When Sr3P14 (P2_1/c) is calculated with r2SCAN+rVV10, the calculated bandgap is 1.98 eV. We ran r2SCAN, from the Fermi surface on Zr2HI3Br3 (Amm2) and found that its ⟨ħω_p⟩ is 1.70 eV. When strontium orthoborate (R-3c) is calculated with r2SCAN+rVV10, the density is 4.33 g/cm³, the energy relative to competing phases is -87 meV per atom and the cohesive energy is 6.38 eV atom⁻¹. When Li6GeBr8 (Fm-3m) is calculated with a fit to the RPA's screening (on r2SCAN's bands), the screening wave vector is 1.19 Å⁻¹. When KAgSe (P4/nmm) is calculated with r2SCAN+rVV10, the energy separation between the highest and second-highest valence bands at the VBM k-point is 0.00 eV, the minimum interband spacing to the next-higher band over near-edge electron states is 2.06 eV, the smallest separation ΔE_min to the next band for near-edge hole states is 0.00 eV, the average effective mass of the heavier carrier is 0.89 m0 and the contrast in directionality between electrons and holes is 8.3. When tetragonal silicon disulfide is calculated with r2SCAN, the density is 2.28 g/cm³ and the cohesive energy is 4.26 eV atom⁻¹. In the lab, SiS2 (Ibam) shows a cohesive energy of 4.21 eV per atom (heats of formation). In the lab, SiS2 (orthorhombic, Ibam) shows a density of 2.02 g/cm³. We ran HSE06 on KGeP (P63mc) and found that its calculated bandgap is 1.37 eV. We ran r2SCAN on KAcZr2O6 (Cm) and found that its net magnetization is 0.00 μB per atom. When CsRbSn2O3 (R-3m) is calculated with HSE06, the calculated bandgap is 1.83 eV. We ran optB86b-vdW on indium titanate (Imm2) and found that its net magnetization is 0.00 μB per atom. When ScAuGe (P6_3mc) is calculated with r2SCAN, the charge-current spin polarization Pj (majority spin positive) is 0.0 %, the minimum plasma frequency over all directions is 0.84 eV, the intraband plasma frequency maximised over crystal directions is 1.34 eV, the bulk resistivity times mean free path, ρ0λ is 151.0 10⁻¹⁶ Ω m², the ρλ figure of merit along the optimum axis is 146.2 10⁻¹⁶ Ω m² and the ρ × λ (worst-case axis) is 161.8 10⁻¹⁶ Ω m². We ran r2SCAN on Pd2Cu3Cd4In (R-3m) and found that its net magnetization is 0.00 μB per atom. We ran r2SCAN+rVV10 on CsAuO (Cmcm) and found that its density is 6.58 g/cm³ and its cohesive energy is 3.38 eV atom⁻¹. In experiments on CsAuO (tetragonal, KAgO type, I-4), the density is 7.26 g/cm³ (directly measured density). When gallium(II) selenide (Pnnm) is calculated with r2SCAN, the electron effective mass is 0.32 m0. Measurements on GaSe (hexagonal, P63/mmc) find an electron mass of 0.5 m_e (in the basal plane). We ran r2SCAN+rVV10 on Cd2SbI (Pna2_1) and found that its calculated smallest direct band-gap energy Eg,dir is 1.18 eV. We ran r2SCAN+rVV10 on KGeI3 (Cc) and found that its wavenumber of the lowest optical phonon at the Γ point is 26 cm-1, its ω_max(Γ) with LO–TO splitting is 172 cm-1 and its average polar-mode frequency ⟨ω⟩ is 63 cm-1. When InSb2S4Cl (C2/m) is calculated with a calculation of effective masses (r2SCAN on HSE06+D3's structure, without spin-orbit coupling), the smallest principal effective mass of holes is 0.68 m0, the effective hole mass mh* along the direction of largest mass is 5.33 m0, the energy separation between the highest and second-highest valence bands at the VBM k-point is 0.29 eV, the minimum interband spacing to the next-higher band over near-edge electron states is 0.00 eV and the smallest separation ΔE_min to the next band for near-edge hole states is 0.08 eV. When L21 YPd2In is calculated with PBEsol, the bulk modulus B is 119 GPa. When LaLuCo4 (F-43m) is calculated with a learned potential, Reuss's bound at 300 K, on a structure that the potential relaxed and DFT didn't, the MLFF Reuss bound on the bulk modulus at T = 300 K is 94.6 GPa. When Rb2Sn2O3 (Pm-3m) is calculated with r2SCAN+rVV10, the cell volume per atom is 22.7 Å3/atom. Experimentally, Rb2Sn2O3 (R-3m) has a volume of 23.07 Å³/atom (diffraction). We ran r2SCAN on TiVReOs (F-43m) and found that its net magnetization is 0.00 μB per atom. We ran r2SCAN on CaIn (Pm-3m) and found that its 250 nm reflectivity is 39 % and its daylight transmittance at a film thickness of 10 nm is 39 %. When Ag2GeMoO6 (R3) is calculated with TASK, the calculated TASK lowest direct band gap minus fundamental band gap is 0.19 eV. When ThNF (R-3m) is calculated with the Bethe-Salpeter equation (on r2SCAN's bands), the E(S1) − E(T1) is 49.5 meV and the Bethe-Salpeter binding energy Eb of the first singlet exciton is 0.521 eV.